Calculated properties

ordered MoGe0.5Si1.5 (P4mm), (110)-oriented surface, 6.8 Å slab by r2SCAN meta-GGA -> electronic density of states near the Fermi level (within about 0.2 eV) 0.638 states/eV per atom
gallium(II) sulfide (GaS) (C2/m), isolated sheet, 3 monolayers by r²SCAN+D3(BJ) -> theoretical lowest direct bandgap 2.494 eV [measured: bulk GaS (P63/mmc): smallest direct gap 2.92 eV (modulated reflectance at room temperature)]
Zr5Si3 (Fmmm), hafnium replacing zirconium (14-fold site), site fraction 1/20 by DFT (PBEsol) -> electronic density of states near the Fermi level (within about 0.4 eV) 0.931 states/eV per atom
IrRu2 (P-3m1), (10-10)-oriented surface, 4.7 Å slab by MACE-MPA-0 (machine-learned potential) -> surface energy γ 2.70 J/m²